Simulation summary

Compound & Symmetry & System & Functional & Remark & Highest Γ-point phonon frequency [cm⁻¹] & measured \\
\hline
GaScCaC$_{2}$ & P$\bar{4}$m2 & - & SevenNet-0 (machine-learned potential) & without LO-TO splitting & 521 & - \\
AlGaAs2 & P3m1 & - & RPBE & without LO-TO splitting & 337 & - \\
Sn$_{4}$Cu$_{2}$AuAg & P3m1 & - & SevenNet-l3i5 (machine-learned potential) & without LO-TO splitting & 184 & - \\
PtNaRbI$_{6}$ & F$\bar{4}$3m & - & PET-OMat-S (machine-learned potential) & without LO-TO splitting & 175 & - \\
LaH3 & Fm-3m & - & revPBE & without LO-TO splitting & 934 & - \\
cubic SrZrO3 & Pm-3m & at 3 GPa & DFT (PBEsol) & without LO-TO splitting & 595 & - \\
tetragonal rutile SnO$_{2}$ & - & (110) plane strained biaxially by +2.4%, remaining dimensions unchanged & PET-MAD-S 1.6 (machine-learned potential) & without LO-TO splitting & 712 & unstrained SnO2 (P42/mnm): highest zone-centre phonon 781 cm⁻¹ (Raman) \\
ordered In$_{0.25}$Ga$_{0.75}$P & Amm2 & fixed InGa$_{3}$As$_{4}$ cell & SevenNet-0 (machine-learned potential) & without LO-TO splitting & 297 & - \\
LiBF$_{4}$ & Cmcm & - & DFT (PBEsol) & without LO-TO splitting & 1091 & - \\
Bi$_{2}$SrO$_{6}$ & P$\bar{3}$1m & -3% [0001] uniaxial strain & MACE-MPA-0 (machine-learned potential) & without LO-TO splitting & 580 & - \\
GaIn$_{2}$PAs$_{2}$ & Cm & biaxial ε$_{∥}$ = +2%, (001) plane & DFT (PBEsol) & without LO-TO splitting & 325 & - \\
ReGe2 & I4/mmm & - & optB86b-vdW & without LO-TO splitting & 254 & - \\
ordered TiSi$_{0.75}$Ge$_{0.25}$ & P2/m & - & PET-OMat-S (machine-learned potential) & without LO-TO splitting & 373 & - \\
In$_{3}$PAs$_{2}$ & Pmm2 & biaxial ε$_{∥}$ = +2%, (001) plane & MACE-MPA-0 (machine-learned potential) & without LO-TO splitting & 306 & - \\
Al$_{3}$P$_{2}$As & P3m1 & biaxial ε$_{∥}$ = +2.25%, (10$\bar{1}$0) plane & GFN1-xTB (tight binding) & without LO-TO splitting & 387 & - \\
AlGaInN$_{3}$ & P3m1 & biaxial ε$_{∥}$ = +1.5%, (11$\bar{2}$0) plane & DFT (PBE) & without LO-TO splitting & 605 & - \\
InBNP & P-6m2 & - & PET-OMAD-S+D3(BJ) (machine-learned potential) & doubtful: it relaxed to a cell whose proportions differ from the given one's by over 8%; without LO-TO splitting & 754 & - \\
Ta3Mn3Sn2 & P-6m2 & - & MACE-MPA-0 (machine-learned potential) & without LO-TO splitting & 170 & - \\
ZrVTe8 & P422 & - & PET-OMat-S (machine-learned potential) & without LO-TO splitting & 228 & - \\
Pb$_{4}$Pt$_{4}$YLa & P4mm & - & PET-MAD-S 1.6 (machine-learned potential) & without LO-TO splitting & 166 & - \\
AlInO$_{3}$ & - & two-dimensional (2D) nanosheet, fixed GaAlO$_{3}$ cell & PET-OMat-S (machine-learned potential) & without LO-TO splitting & 699 & - \\
CuPt-type In$_{0.5}$Ga$_{0.5}$As & - & biaxial ε$_{∥}$ = -1%, (0001) plane & PET-OMAD-S (machine-learned potential) & without LO-TO splitting & 243 & - \\
ordered Na$_{0.75}$Li$_{0.25}$I & R$\bar{3}$m & - & PET-MAD-S 1.6 (machine-learned potential) & without LO-TO splitting & 253 & - \\
Cd$_{3}$SSe$_{2}$ & I$\bar{4}$m2 & - & optB88-vdW & without LO-TO splitting & 255 & - \\